{"formula": "RbNaTiO3", "sg": "C2/c", "xc": "derived from HSE06, and from the study of self-trapping (r2SCAN, with the carrier's self-interaction removed), with any spin-orbit correction", "calculated band gap, with any spin-orbit shift, less the depth of the self-trapped electron's level [eV]": 3.76}
{"formula": "PtNb3Ta4", "sg": "P4/mmm", "case": "(110)-oriented surface", "xc": "RPBE", "adsorption energy of CO by RPBE [eV]": -2.55}
{"formula": "CoTa5", "sg": "C2/m", "case": "nonmagnetic calculation", "xc": "DFT (r2SCAN)", "volume [Å³/atom]": 16.7}
{"formula": "ZnSc3", "sg": "Pm-3m", "xc": "DFT (r2SCAN)", "remark": "with most of the surface rearranged", "mean surface energy of the equilibrium shape [J/m²]": 1.164, "flatness of the equilibrium shape": 1, "elongation of the equilibrium shape": 1, "sphericity of the equilibrium shape": 0.96, "formation energy of a 5 nm particle [eV per atom]": 0.094}
{"formula": "NbCuO3", "sg": "C2/m", "xc": "DFT-PBEsol", "shear modulus [GPa]": 21, "Young's modulus [GPa]": 55}
{"formula": "AgKP2O6", "sg": "P2_1/c", "xc": "hybrid DFT (HSE06)", "volume [Å³/atom]": 15.4, "experiment": "volume 14.85 Å³/atom (diffraction)"}
{"formula": "BiSb24As7S48", "sg": "Cm", "xc": "DFT (r2SCAN)", "formation energy [eV/atom]": -0.26}
{"formula": "BiTaO4", "sg": "Pnna", "xc": "evGW0 from r2SCAN", "least direct gap by evGW0 [eV]": 4.81, "experiment": "BiTaO4 (P-1): band gap 3.06 eV (powder, UV-vis diffuse reflectance)"}
{"formula": "Ti15Bi16SiO56", "sg": "P-1", "xc": "DFT (r2SCAN)", "volume [Å³/atom]": 12.7}
{"formula": "rhombohedral beta-cuprous thiocyanate", "xc": "DFT (r2SCAN)", "shear modulus [GPa]": 17, "Young's modulus [GPa]": 45}
{"formula": "MgZn4Te5", "sg": "P3m1", "xc": "the study of doping limits (r2SCAN+rVV10, against HSE06's band edges)", "n-type doping limit below the conduction-band bottom [eV]": 0.413}
{"formula": "elpasolite SmNaRb2F6", "xc": "DFT (r2SCAN)", "bulk modulus [GPa]": 39}
{"formula": "K2S5", "sg": "P212121", "xc": "r2SCAN+rVV10", "bulk modulus [GPa]": 18}
{"formula": "MgHgSeS", "sg": "R3m", "xc": "DD-r2SCANH with spin-orbit coupling", "calculated band gap [eV]": 1.43}
{"formula": "ZnPrGe", "sg": "P6_3/mmc", "case": "(10-14)-oriented surface", "xc": "DFT (r2SCAN)", "adsorption energy of whole NH3 in r2SCAN [eV]": -0.97}
{"formula": "Al3LuC3", "sg": "P6_3/mmc", "xc": "r2SCAN, harmonic", "lowest optical phonon at Γ (negative if imaginary) by r2SCAN [cm⁻¹]": 59, "highest phonon at Γ without the LO shift by r2SCAN [cm⁻¹]": 847, "lowest phonon among the waves that double the cell (negative if imaginary) by r2SCAN [cm⁻¹]": -89, "most imaginary phonon (negative, or 0 if there is none) by r2SCAN [cm⁻¹]": -89, "top of the phonon spectrum by r2SCAN [cm⁻¹]": 847}